First-principles data

CrAs2 (C2/m), +1.5% uniaxial strain along [001]; OFR2; volume: 15 Å³/atom
ScCu4Ga (#216); PET-OMat-S (machine-learned potential) (remark: without LO-TO splitting); top optical phonon: 330 cm-1
ZrFe5 (#216), at 5 GPa; optB88-vdW; net moment: 1.6 μB/atom
zinc-blende beryllium selenide (#216), +1.2% biaxial strain in the (111) plane; AM05; volume: 17 Å³/atom
L12 VPt3, -3% uniaxial strain along [001]; HSE06; volume: 15 Å³/atom; vs measured: unstrained VPt3 (Pm-3m): volume = 14.49 Å³/atom (diffraction)
LiNbPtHg (#216); rSCAN; mean electron mass: 1.90 m_e
CsRbScInO4 (#10), on the lattice of CsRbTlInO4; r2SCAN+D3(BJ); lowest optical phonon at the zone centre (negative if imaginary): 57.87 cm⁻¹; mean electronic relative permittivity: 3.998; long-wavelength refractive index (mean over directions): 2.000
SrMgAg2Zn2 (#164); OFR2; energy of formation: -0.2 eV/atom
RbKNaAs (F-43m); LDA; volume: 27 Å³/atom
W3Ta (#223); r2SCAN; volume: 17 Å³/atom
Ru2Pt3Ag (#123), on the lattice of Ru2Ni3Ag; MACE-MPA-0 (machine-learned potential); lowest optical phonon at the zone centre (negative if imaginary): 93.10 cm⁻¹
chalcopyrite cadmium germanium phosphide (#122), -1% biaxial strain in the (001) plane; PBE0; calculated smallest direct gap: 2.431 eV; energy relative to the unstrained cell: 1.500 meV/atom; mean in-plane stress, positive in tension: -1.084 GPa; vs measured: unstrained CdGeP2 (I-42d): band gap = 1.8 eV
Ba2Zn2SiPb (#187), +2.25% shear strain between [1-100] and [11-20]; PET-OMat-S (machine-learned potential); energy relative to the unstrained cell: 1.001 meV/atom; shear stress: 0.473 GPa
SnSi2 (#119), -1% biaxial strain in the (001) plane; r2SCAN; energy relative to the unstrained cell: 2.047 meV/atom; mean in-plane stress, positive in tension: -1.352 GPa
MgLaMn2Al (#119); r2SCAN (remark: doubtful: it relaxed to a cell whose proportions differ from the given one's by over 8%); elastic constant C13: 40.64 GPa; elastic constant C33: 73.14 GPa; elastic constant C44: 33.96 GPa; largest spin moment on one atom: 4.002 μB; Poisson's ratio (Hill average): 0.340; longitudinal speed of sound in a polycrystal: 4.013 km/s
Zr3Pd4BiAs3 (I222); r2SCAN; mean distance from Bi to its 4 nearest neighbours: 2.767 Å
Al3PAs2 (I-4m2); PET-OMat-S+D3(BJ) (machine-learned potential); volume: 22 Å³/atom
Hf3TiRh4P4 (#215); HSE06; calculated band gap: 1.7 eV
γ-TiCu (#129); SevenNet-l3i5 (machine-learned potential); lowest optical phonon at the zone centre (negative if imaginary): 153.6 cm⁻¹
GaAl5N6 (#156), -1% uniaxial strain along [0001]; PET-OMat-S (machine-learned potential); mean lattice thermal conductivity at 300 K: 119.0 W/(m K); lattice thermal conductivity across the c axis at 300 K: 146.1 W/(m K); lattice thermal conductivity along the c axis at 300 K: 64.68 W/(m K); mean lattice thermal conductivity at 300 K with a single isotope of each element: 122.9 W/(m K)
Sn2Ge2RuP4 (#1); r2SCAN; volume: 20 Å³/atom
Zr2TiGeO8 (#21); HSE06; calculated smallest direct gap: 4.593 eV
NaDyS2 (R-3m), +2% biaxial strain in the (11-20) plane, other dimensions held; MACE-MPA-0 (machine-learned potential) (remark: without LO-TO splitting); top optical phonon: 256 cm-1
Zr2N2Se (P-3m1); WC (remark: doubtful: it includes the strain energy of another functional's geometry); energy of formation: -1.7 eV/atom